Computed values

Task: estimate the rSCAN result for germanium(IV) selenide in I-42d (under biaxial strain of -0.5% in the (110) plane).
Answer: calculated direct band gap 2.244 eV
As measured, unstrained GeSe2 (P21/c) has a band gap of 2.5 eV (crystalline).

Task: estimate the PET-OMAD-S (machine-learned potential) result for TaTi<sub>5</sub> in P-62m (under uniaxial strain of -1.2% in the [0001] direction).
Answer: cell volume per atom 16.8 Å³ per atom

Q: What does MACE-MPA-0 (machine-learned potential) give for ordered Sr<sub>0.5</sub>Ca<sub>0.5</sub>Pt<sub>2</sub>Sb<sub>2</sub> in P4mm (under biaxial strain of +3% in the (001) plane)?
A: The strain-induced change in total energy is 8.327 meV atom⁻¹ and the avg. in-plane stress (+ = tension) is 1.868 GPa.

Q: What does r2SCAN give for Au<sub>5</sub>Pd<sub>3</sub>Nb in Imm2?
A: The cell volume per atom is 16.6 Å³ per atom.

Task: estimate the PBEsol result for hafnium(IV) oxide in Pmn2<sub>1</sub> (sheared by +3.38% between the [100] and [010] axes).
Answer: conduction-band effective mass 1.06 m₀

Task: estimate the PBEsol+DMFT result for Pb<sub>2</sub>AgCu<sub>3</sub>S<sub>4</sub>Se<sub>2</sub> in P1 (same cell size and shape as Cu<sub>3</sub>AgSn<sub>2</sub>S<sub>4</sub>Se<sub>2</sub>).
Answer: max. long-lived d moment (PM state) 0.024 μ_B, largest instantaneous d-electron local moment 0.430 μ_B and quasiparticle mass enhancement 1/Z 1.009

Q: What does PBEsol give for Ta<sub>2</sub>Se<sub>3</sub> in P2<sub>1</sub>/m (under uniaxial strain of +1% in the [100] direction)?
A: The cell volume per atom is 19.5 Å³ per atom.

Task: estimate the PET-OMat-S (machine-learned potential) result for InCu<sub>6</sub>Ag in P-6m2.
Answer: ΔE<sub>f</sub> 0.04 eV per atom

Task: estimate the rev-vdW-DF2 result for sudovikovite (platinum(IV) selenide) (under uniaxial strain of +0.5% in the [11-20] direction).
Answer: D(E) averaged from about 0.2 eV below to about 0.2 eV above E<sub>F</sub> 0.281 states/eV per atom, average v<sub>F</sub> 4.262 10⁵ m/s, strain-induced change in total energy 0.190 meV atom⁻¹ and σ<sub>uniaxial</sub> (tensile > 0) 0.606 GPa

Q: What does r2SCAN give for SnAlLaCa in Amm2?
A: The bulk modulus B<sub>0</sub> is 49 GPa.

Q: What does WC give for Zn<sub>2</sub>AgPt<sub>3</sub> in P4/mmm?
A: The D(E) averaged from about 0.2 eV below to about 0.2 eV above E<sub>F</sub> is 0.295 states/eV per atom.

Task: estimate the PET-OMat-S (machine-learned potential) result for FeAcNaH<sub>6</sub> in P3m1.
Answer: minimum optical phonon frequency ω<sub>min</sub> at the Γ point (imaginary modes negative) 130.5 cm-1

Task: estimate the GW (G₀W₀@r²SCAN) result for C<sub>16</sub>H<sub>11</sub>BrO in P1.
Answer: calculated energy gap 4.14 eV

Task: estimate the PBEsol result for Ga<sub>3</sub>Co<sub>4</sub>V in Cmmm (33% unlike-species pairs, Cmmm ordering).
Answer: D(E) averaged from about 0.4 eV below to about 0.4 eV above E<sub>F</sub> 0.751 states/eV per atom, near-E<sub>F</sub> spin polarization 18.60 %, largest single-site spin moment (m<sub>max</sub>) 0.519 μ_B and total energy with respect to the I4/mmm-ordered phase 20.05 meV atom⁻¹

Task: estimate the HSE06 result for Cu2ZnSnS4 in Pmn21 (-1.2% biaxial strain in the (010) plane).
Answer: cell volume per atom 19.9 Å³ per atom
Experimentally, unstrained Cu2ZnSnS4 (I-4) has a volume of 20.02 Å³/atom (293 K, diffraction).

Q: What does MACE-MPA-0 (machine-learned potential) give for Cr4RuIr4 in Imm2 (remark: without LO-TO splitting)?
A: The highest Γ-point phonon frequency is 204 cm-1.

Q: What does HISS give for Ni<sub>2</sub>FePt<sub>2</sub>Si<sub>2</sub> in C2/m (UUD spin structure) (remark: doubtful: the cells may be in different spin or electronic states, so their differences needn't come from the stated change)?
A: The largest single-site spin moment (m<sub>max</sub>) is 2.682 μ_B and the energy relative to the FM-initialized state is -320.2 meV per Fe atom.

Q: What does PBEsol0 give for CuCd2GaS4 in I-42m (-0.5% uniaxial strain along [001])?
A: The calculated direct band gap is 2.482 eV.

Task: estimate the SOGGA result for Ga<sub>2</sub>Se<sub>2</sub>Te in I4<sub>1</sub>md.
Answer: harmonic mean of the directional hole effective masses 0.356 m₀

Q: What does LDA give for B2 lead monosulfide (at 1.5 GPa)?
A: The cell volume per atom is 21.8 Å³ per atom.
In the lab, PbS (Fm-3m) at ambient pressure shows a volume of 25.86 Å³/atom (120 K, diffraction).

Task: estimate the HSE06 result for SnMo<sub>2</sub>ZrSe<sub>8</sub> in P2/m (remark: doubtful: it includes the strain energy of another functional's geometry).
Answer: ΔE<sub>f</sub> -0.56 eV per atom

Q: What does r2SCAN give for Ti12FeCo3 in C2/m (-1% biaxial strain in the (001) plane)?
A: The calculated energy gap is 0.00 eV.

Task: estimate the vdW-DF result for GeSiC2 in Pmm2.
Answer: D(E) averaged from about 0.2 eV below to about 0.2 eV above E<sub>F</sub> 0.297 states/eV per atom and average v<sub>F</sub> 6.957 10⁵ m/s

Task: estimate the HSE06+D3(BJ) result for samarium disulfide in Pbcm.
Answer: D(E) averaged from about 0.4 eV below to about 0.4 eV above E<sub>F</sub> 0.368 states/eV per atom, near-E<sub>F</sub> spin polarization 41.07 % and largest single-site spin moment (m<sub>max</sub>) 5.036 μ_B